Simulation summary

Zr4CN3 (Pm-3m), +1.2% biaxial strain in the (001) plane by DFT (PBEsol) → density of states N(E) averaged over approximately EF ± 0.2 eV 0.295 states/eV per atom, energy relative to the unstrained structure 6.652 meV atom⁻¹, ⟨σ∥⟩ (tension positive) 7.164 GPa
W2VSi6 (C2/m) by DFT (PBEsol) → density of states N(E) averaged over approximately EF ± 0.2 eV 0.301 states/eV per atom
IrPt₂NiSi₄ (Pm, no. 6) by DFT (PBE) → density of states N(E) averaged over approximately EF ± 0.2 eV 0.245 states/eV per atom
MnP-type NiGe, uniaxially strained by -0.8% along [100] by DFT (PBEsol) → density of states N(E) averaged over approximately EF ± 0.2 eV 0.280 states/eV per atom
LaMnZn₂ (P4/mmm, no. 123) by DFT (PBEsol) → density of states N(E) averaged over approximately EF ± 0.2 eV 0.781 states/eV per atom, average electron speed at the Fermi level 3.628 10⁵ m/s, spin polarisation near the Fermi level -16.04 %, maximum atom-resolved spin moment 3.357 μB
TiTaSnS6 (P3m1), at 4 GPa by DFT-LDA → density of states N(E) averaged over approximately EF ± 0.2 eV 0.279 states/eV per atom
WCu (P4/nmm, no. 129), +1.6% (100) biaxial strain by DFT (PBEsol) → density of states N(E) averaged over approximately EF ± 0.2 eV 0.591 states/eV per atom, average electron speed at the Fermi level 3.702 10⁵ m/s, energy relative to the unstrained structure 6.119 meV atom⁻¹, ⟨σ∥⟩ (tension positive) 4.261 GPa
rock-salt HfC (Fm-3m), -0.5% biaxial strain in the (001) plane by DFT (PBEsol) → density of states N(E) averaged over approximately EF ± 0.2 eV 0.144 states/eV per atom, energy relative to the unstrained structure 1.209 meV atom⁻¹, ⟨σ∥⟩ (tension positive) -3.160 GPa
antifluorite Mg2Sn (Fm-3m), +3% shear strain between [001] and [110] by revPBE → density of states N(E) averaged over approximately EF ± 0.2 eV 0.087 states/eV per atom
ordered Hf₀.₅Zr₀.₅N (P6̄m2, no. 187), +0.75% (101̄0) biaxial strain by vdW-DF-C09 → density of states N(E) averaged over approximately EF ± 0.2 eV 0.270 states/eV per atom, energy relative to the unstrained structure 2.403 meV atom⁻¹, ⟨σ∥⟩ (tension positive) 4.197 GPa
MoReS₄ (P6̄m2, no. 187) by LDA (VWN) → density of states N(E) averaged over approximately EF ± 0.2 eV 0.608 states/eV per atom
ordered InAs₀.₂Sb₀.₈ (R3m, no. 160) by DFT-LDA (remark: doubtful) → density of states N(E) averaged over approximately EF ± 0.2 eV 0.033 states/eV per atom
CoAuSb₄ (C2/m, no. 12) by DFT-LDA → density of states N(E) averaged over approximately EF ± 0.2 eV 0.588 states/eV per atom
AuTlTe₂ (I4̄m2, no. 119), lattice parameters set to AgTlTe₂ values by r2SCAN meta-GGA (remark: doubtful) → density of states N(E) averaged over approximately EF ± 0.2 eV 0.409 states/eV per atom
TiTaCN (R3m) by DFT-LDA → density of states N(E) averaged over approximately EF ± 0.2 eV 0.322 states/eV per atom, average electron speed at the Fermi level 6.923 10⁵ m/s
ordered Mo₀.₈₇₅W₀.₁₂₅ (Im3̄m, no. 229) by SCAN → density of states N(E) averaged over approximately EF ± 0.2 eV 0.466 states/eV per atom
Pb₂BiNbO₆ (P4/mmm, no. 123) by DFT (PBEsol) → density of states N(E) averaged over approximately EF ± 0.2 eV 0.199 states/eV per atom
RuIr (P3m1, no. 156) by DFT (PBEsol) → density of states N(E) averaged over approximately EF ± 0.2 eV 0.865 states/eV per atom
TaNbAl6 (P4/mmm) by WC → density of states N(E) averaged over approximately EF ± 0.2 eV 0.131 states/eV per atom
ordered Ta₀.₂₅Nb₀.₇₅N (P6̄m2, no. 187), +1.5% (101̄0) biaxial strain by rSCAN → density of states N(E) averaged over approximately EF ± 0.2 eV 0.172 states/eV per atom
Ni₃AgIn₆ (P3m1, no. 156), -2.4% (112̄0) biaxial strain by LAK → density of states N(E) averaged over approximately EF ± 0.2 eV 0.239 states/eV per atom
Sc₂Sn₂S₅, freestanding sheet, lattice parameters set to Sc₂Ge₂S₅ values by r2SCAN meta-GGA → density of states N(E) averaged over approximately EF ± 0.2 eV 0.112 states/eV per atom
FePtB (Fmmm, no. 69), lattice parameters set to FeCoB values by PW91 → density of states N(E) averaged over approximately EF ± 0.2 eV 0.818 states/eV per atom, spin polarisation near the Fermi level -31.21 %, maximum atom-resolved spin moment 1.532 μB
WMo₂ (Fmmm, no. 69), uniaxially strained by +1% along [001] by DFT (PBEsol) → density of states N(E) averaged over approximately EF ± 0.2 eV 0.541 states/eV per atom, average electron speed at the Fermi level 7.776 10⁵ m/s, energy relative to the unstrained structure 1.383 meV atom⁻¹, longitudinal stress in uniaxial tension (+) or compression (−) 3.221 GPa
PtTe (R-3m), +1% biaxial strain in the (0001) plane by r2SCAN meta-GGA → density of states N(E) averaged over approximately EF ± 0.2 eV 0.466 states/eV per atom, average electron speed at the Fermi level 8.021 10⁵ m/s
Pb₂NbTiO₆ (P4mm, no. 99) by DFT-LDA (remark: doubtful) → density of states N(E) averaged over approximately EF ± 0.2 eV 0.256 states/eV per atom
Sn₂CSi (P3m1, no. 156), uniaxially strained by +2.4% along [0001] by DFT (PBE) → density of states N(E) averaged over approximately EF ± 0.2 eV 0.197 states/eV per atom, average electron speed at the Fermi level 3.945 10⁵ m/s, energy relative to the unstrained structure 5.607 meV atom⁻¹, longitudinal stress in uniaxial tension (+) or compression (−) 3.442 GPa
RhAl (P3m1, no. 156), lattice parameters set to RhCo values by r2SCAN meta-GGA → density of states N(E) averaged over approximately EF ± 0.2 eV 0.558 states/eV per atom, average electron speed at the Fermi level 5.718 10⁵ m/s
cubic LaFeO3 (Pm-3m) by DFT (PBEsol) → density of states N(E) averaged over approximately EF ± 0.2 eV 0.434 states/eV per atom, spin polarisation near the Fermi level -51.34 %, maximum atom-resolved spin moment 2.829 μB [experimental value: LaFeO3 (orthorhombic perovskite, Pnma): ordered moment = 4.6 μB (for Fe)]
InBP₂ (R3m, no. 160), -1.5% (101̄0) biaxial strain by DFT-LDA → density of states N(E) averaged over approximately EF ± 0.2 eV 0.080 states/eV per atom
K2PbSnH6 (P4/mmm) by DFT (PBEsol) → density of states N(E) averaged over approximately EF ± 0.2 eV 0.100 states/eV per atom
TiZr₂TaSi₄ (Pmm2, no. 25), uniaxially strained by +1.6% along [010] by DFT (PBE) → density of states N(E) averaged over approximately EF ± 0.2 eV 0.534 states/eV per atom, energy relative to the unstrained structure 1.663 meV atom⁻¹, longitudinal stress in uniaxial tension (+) or compression (−) 2.020 GPa